We ran r2SCAN+SOC on WTa₂C₃ (space group P2₁/m, monoclinic) and found that its density of states within about 0.4 eV of the Fermi level is 0.372 states/eV per atom.

When Rb₃KSe₂Br₆Cl₆ (space group R3m, rhombohedral) is calculated with r2SCAN+D3(BJ), the density is 3.567 g/cm³, the mean distance to the nearest neighbour is 2.704 Å, the lattice constant a is 7.251 Å, the lattice constant c is 35.14 Å, the mean distance from K to its 9 nearest neighbours is 3.546 Å and the mean distance from Rb to its 9 nearest neighbours is 3.586 Å.

When neutral V_Ti in zirconium titanate (ZrTiO₄) (space group Pmc2₁, orthorhombic) (24-atom supercell, elemental reference states) is calculated with DFT (PBEsol), the defect formation energy is 15.87 eV.

When SnTiS₄ (space group Imma, orthorhombic) is calculated with DFT-LDA, the bulk modulus is 48 GPa.

We ran r2SCAN+rVV10 on neutral V_N (next to 4 Al and 2 Sc) in AlScN₂ (space group P4/mmm, tetragonal) (64 atoms per supercell) and found that its calculated widest gap near the Fermi level is 0.727 eV and its calculated gap between filled and empty levels is 0.000 eV.

When orthorhombic NiGe (space group Pnma) is calculated with RPBE, the energy of formation is -0.22 eV/atom.

When ilmenite-type lithium tantalate (space group R3̄, rhombohedral) is calculated with HSE06@PBE, the calculated widest gap near the Fermi level is 6.224 eV and the calculated gap between filled and empty levels is 6.224 eV. Experiment gives LiTaO3 (R3c) a band gap of 4.53 eV (powder, diffuse reflectance).

We ran PBE+D3(BJ) on Sb₄SeTe₅ (010) (space group C2/m, monoclinic) (d_slab = 8.5 Å) and found that its electron affinity is 3.91 eV.